Computed values

- monoclinic GdGaAl2O6 (Cm, no. 8), at the lattice parameters of InGaAl2O6: r²SCAN largest atomic spin magnetic moment 6.697 μ_B
- monoclinic CdMnTe2 (Cm, no. 8), uniaxial strain ∥ [010]: +1.5%: GGA-PBEsol largest atomic spin magnetic moment 4.011 μ_B, strain energy per atom 0.798 meV atom⁻¹, σ_uniaxial (tensile > 0) 0.568 GPa
- tetragonal CaCo11O16 (P-4m2, no. 115): r²SCAN largest atomic spin magnetic moment 2.570 μ_B
- tetragonal Na2Mn2AsSb (P4mm, no. 99): PBE0 largest atomic spin magnetic moment 4.161 μ_B
- YBiMn2O7 (Imma): r²SCAN largest atomic spin magnetic moment 2.980 μ_B
- orthorhombic Sr4CuCrO6 (Cmcm, no. 63): PBE+U largest atomic spin magnetic moment 3.170 μ_B
- tetragonal MnGa2Se4 (I-42m, no. 121), ε_biax = -2.4% in the (001) plane: GGA-PBE largest atomic spin magnetic moment 4.065 μ_B, strain energy per atom 7.272 meV atom⁻¹, average in-plane stress (tensile positive) -1.845 GPa [measured: unstrained MnGa2Se4 (I-4): ordered moment = 4.8 μB (for Mn, neutron powder diffraction at 4.2 and 3 K)]
- orthorhombic MnNiF4 (Cmmm, no. 65), ε_biax = +0.75% in the (100) plane: GGA-PBEsol largest atomic spin magnetic moment 4.425 μ_B, strain energy per atom 0.749 meV atom⁻¹, average in-plane stress (tensile positive) 1.903 GPa
- Mn4SeTe3 (P4mm), -0.5% biaxial strain in the (001) plane: rev-vdW-DF2 largest atomic spin magnetic moment 3.546 μ_B, strain energy per atom 0.256 meV atom⁻¹, average in-plane stress (tensile positive) -0.261 GPa
- hexagonal V3Mn3Ga5 (P63/mmc, no. 194): GGA-PBE largest atomic spin magnetic moment 2.670 μ_B
- rhombohedral InSbNi2O6 (R3, no. 146): GGA-PBE largest atomic spin magnetic moment 1.434 μ_B [measured: ordered moment = 1.89 μB (trigonal corundum-related Ni3TeO6 type, for Ni, 1.7 K, neutron powder diffraction)]
- cubic EuTiO3 (Pm-3m, no. 221): rSCAN largest atomic spin magnetic moment 6.433 μ_B
- Cr4S3OBr4, nanosheet, strained +2% along both in-plane axes: HSE03 largest atomic spin magnetic moment 3.113 μ_B
- rhombohedral CrBO3 (R-3c, no. 167), FM spin arrangement: PW91 largest atomic spin magnetic moment 2.830 μ_B
- tetragonal Ca2CrNiO6 (P4/mmm, no. 123): BLYP (remark: doubtful) largest atomic spin magnetic moment 0.756 μ_B
- hexagonal Cs3Fe2F9 (P63/mmc, no. 194): PBE+U largest atomic spin magnetic moment 4.390 μ_B
- trigonal YCuV3O8 (P3m1, no. 156): PBE+U largest atomic spin magnetic moment 1.090 μ_B
- tetragonal SrFeO2 (P4/mmm, no. 123), AFM stacking of FM (100) layers: WC largest atomic spin magnetic moment 2.844 μ_B, ΔE relative to the FM-initialized calculation 99.19 meV per Fe atom [measured: SrFeO2 (P4/mmm): ordered moment = 3.6 μB (for Fe, at 10 K, by neutron diffraction, on a powder)]
- cubic RbRe2O6 (Fd-3m, no. 227): GGA-PBEsol (remark: doubtful) largest atomic spin magnetic moment 0.752 μ_B
- rhombohedral GdInN2 (R-3m, no. 166), ε_biax = +1% in the (0001) plane: GGA-PBE largest atomic spin magnetic moment 6.753 μ_B, strain energy per atom 2.673 meV atom⁻¹, average in-plane stress (tensile positive) 3.160 GPa
- Ca2CoOsO6 double perovskite: r²SCAN largest atomic spin magnetic moment 1.730 μ_B
- orthorhombic K3NiVO4 (Cmcm, no. 63): r²SCAN largest atomic spin magnetic moment 0.990 μ_B
- monoclinic CdMnSe2 (Pm, no. 6), ε_biax = +2% in the (100) plane: PBE0 largest atomic spin magnetic moment 4.493 μ_B
- monoclinic Co2Si2O7 (C2/c, no. 15): r²SCAN largest atomic spin magnetic moment 3.040 μ_B
- monoclinic Na2VAlO4 (C2/m, no. 12), FM spin arrangement: HSE03 largest atomic spin magnetic moment 1.556 μ_B
- KAgVO3 (Cmcm): PBE+U largest atomic spin magnetic moment 1.070 μ_B
- orthorhombic Li2CoCl4 (Cmmm, no. 65), uniaxial strain ∥ [100]: +1.6%: LDA+U largest atomic spin magnetic moment 2.614 μ_B [measured: unstrained Li2CoCl4 (Cmmm): ordered moment = 2.1 μB (for Co, 1.5 K, zero-field neutron powder diffraction)]
- Ta2CrCo5B2 (P4/mbm): GGA-PBE largest atomic spin magnetic moment 2.230 μ_B
- monoclinic NiWO4 (P2/c, no. 13): r²SCAN largest atomic spin magnetic moment 1.648 μ_B [measured: ordered moment = 2.25 μB (single crystal, for Ni, single-crystal neutron diffraction)]
- tetragonal AuNi2 (I4/mmm, no. 139), AFM stacking of FM (110) layers: GGA-PBEsol largest atomic spin magnetic moment 0.000 μ_B, total energy relative to the FM-initialised calculation 18.39 meV per Ni atom
- triclinic Cr8Ag5O16 (P-1, no. 2): PBE+U largest atomic spin magnetic moment 2.900 μ_B
- KNa3Mn4F12 (Pm): PBE+U largest atomic spin magnetic moment 4.660 μ_B